First-principles data

DFT (r2SCAN) run on Fe4 Ga1 [No. 87] finished: density = 7.98 g cm⁻³, energy above the convex hull of competing phases = 69 meV per atom, crystal binding energy relative to isolated atoms = 4.34 eV per atom, DOS at the Fermi level = 0.62 per eV per atom
DFT (r2SCAN) run on Ba3BiRu2O9 [C2/c], (010) surface finished: surface energy γ = 0.7 J m-2
DFT (r2SCAN) run on NbNi2 [Fd-3m] finished: heat of formation = -0.2 eV per atom
DFT (r2SCAN) run on Hg7Cd16OsSe16S8 [P1] finished: magnetization M = 0.0 μ_B/atom
DFT (r2SCAN) run on dihafnium selenide (Hf2Se) [No. 194], (0001) surface, slab: large finished: r²SCAN ΔE_ads(S) = -3.01 eV
DFT (PBEsol) run on Ag1 Al72 La23 [No. 187] finished: magnetization M = 0.0 μ_B/atom
HSE06+D3 run on Pb9TiO11 [P4] finished: calculated band-gap energy = 2.3 eV
r²SCAN+U run on vanadium sesquioxide (V2O3) [No. 73], (111) surface, on: cation (remark: with the H2O split) finished: adsorption energy E_ads of H2O on a surface metal or metalloid cation = -1.34 eV, adsorption energy difference (H2O minus NH3) at a metal or metalloid cation site = -0.23 eV
r²SCAN+rVV10 run on Tl2Te5O13 [P-1] finished: average volume per atom = 15 Å^3/atom
r²SCAN+rVV10 run on Ca1 Se2 Tl2 [No. 72] finished: heat of formation = -1.0 eV per atom
DFT (r2SCAN) run on Ge32 Ru1 Sc15 [No. 8], dilute Ru impurity (remark: with the Ru on Ge) finished: enthalpy of solution of the dopant = 0.52 eV, dopant ΔH_sol at saturation = 1.49 eV, ΔV per solute atom = -0.8 Å^3, solute-vacancy binding energy = 0.57 eV
r²SCAN+U run on Co9 Cu3 O16 [No. 21] finished: magnetization M = 0.0 μ_B/atom
DFT (r2SCAN) run on C3 Ga2 Zr5 [No. 166] finished: rigidity modulus = 105 GPa, Young's modulus = 253 GPa
DFT (r2SCAN) run on Ir2 Nd1 [No. 227] finished: heat of formation = -0.8 eV per atom [lab value: formation enthalpy = -203 kJ/mol (give or take 0.016, by direct synthesis calorimetry)]
DFT (r2SCAN) run on Nb1 O4 Tl1 [No. 13] finished: rigidity modulus = 49 GPa, Young's modulus = 132 GPa
DFT (r2SCAN) run on Ag2 Ca1 Ga1(101) slab [No. 62] finished: surface energy γ = 0.8 J m-2